Computed values

Compound; Space group; Theory; V/N [A^3/atom]; lab value
Sr5Si2Sb; I4/mcm; r²SCAN; 33; -
Ca2LaPd; Cmcm; r²SCAN; 33; -
spinel Ti2LiO4; Fd-3m; HSE06+D3; 10; volume = 10.55 Å³/atom (diffraction)
Al3Y3Si; Imm2; r²SCAN; 23; -
double perovskite La2CoFeO6; P21/c; r2SCAN+U; 12; -
Ru5NiV6; Imm2; r²SCAN; 13; -
BiRbCsF6; P-31c; r²SCAN; 25; -
Ba2TaO4; C2/m; r2SCAN+rVV10; 21; -
V6SrO11; P21/m; r2SCAN+U; 11; V6SrO11 (P63/mmc): volume = 10.70 Å³/atom (diffraction)
Sn2Ba6P; P21/c; r²SCAN; 47; -
NiAs2O; C2/m; r²SCAN; 17; -
Heusler GaVCo2; -; AM05; 11; volume = 12.08 Å³/atom (diffraction)